Simulation summary

Calculations on ordered In₀.₅Ga₀.₅N (P-4m2, tetragonal) (under uniaxial strain of +3% in the [001] direction) with SevenNet-l3i5 (machine-learned potential) yield a strain energy of 4.223 meV per atom and an axial stress under uniaxial loading (tensile positive) of 3.406 GPa.
With r²SCAN, we obtain for RuNiGe₂ (ruthenium nickel germanide) (Pmc2₁, orthorhombic) ((001) plane strained biaxially by -1.2%) a calculated VBM–CBM gap of 0.00 eV.
With PBEsol, we obtain for ordered W₀.₃₇₅Mo₀.₆₂₅N (C2/m, monoclinic) (uniaxial ε_[001] = +2%, ε_⊥ = 0) an electronic density of states near the Fermi level (within about 0.4 eV) of 0.452 states/eV per atom, a strain energy of 7.285 meV per atom and an axial stress under uniaxial loading (tensile positive) of 11.69 GPa.
Calculations on ordered WS₀.₅Se₁.₅ (P-6m2, hexagonal) (under uniaxial strain of -2% in the [11-20] direction) with GFN1-xTB (tight binding) yield a cell volume per atom of 18.1 Å³/atom.
With HSEsol, we obtain for Ti₃W₃C₂N₄ (P3m1, trigonal) (lattice fixed to that of Ti₃Cr₃C₂N₄) a calculated VBM–CBM gap of 0.00 eV.
Calculations on PbGeBr₂I₂ (R-3m, rhombohedral) with LDA yield a m_e* of 0.36 m0.
Calculations on the Y-Ga compound YGa₃ (Pm-3m, cubic) (lattice fixed to that of YAl₃) with PET-OMat-S (machine-learned potential) yield a bulk modulus B_0 of 65 GPa.
With PBE+D3, we obtain for ordered AlAs₀.₅Sb₀.₅ (P3m1, trigonal) a cell volume per atom of 26.4 Å³/atom.
With PET-OMat-S (machine-learned potential), we obtain for Ge2SiC (P3m1) (at 16 GPa) a cell volume per atom of 15.6 Å³/atom.
Experimentally, unstrained Nb3Sb (Pm-3n) has a volume of 18.24 Å³/atom (diffraction). Calculations on Cr3Si-type Nb₃Sb ((111) plane strained biaxially by -2%) with r²SCAN yield a cell volume per atom of 18.0 Å³/atom.
With PBEsol, we obtain for the Hf-Pt-Zn compound Hf₄PtZn (C2/m, monoclinic) a calculated VBM–CBM gap of 0.00 eV.
Calculations on an atomically thin sheet of ordered W₀.₅Mo₀.₅S₂ (in-plane uniaxial ε = +6%, ⊥ shortest lattice translation, other dimensions kept constant) with PBEsol yield a softest optical mode frequency at q = 0 (negative if unstable) of 130.3 cm-1.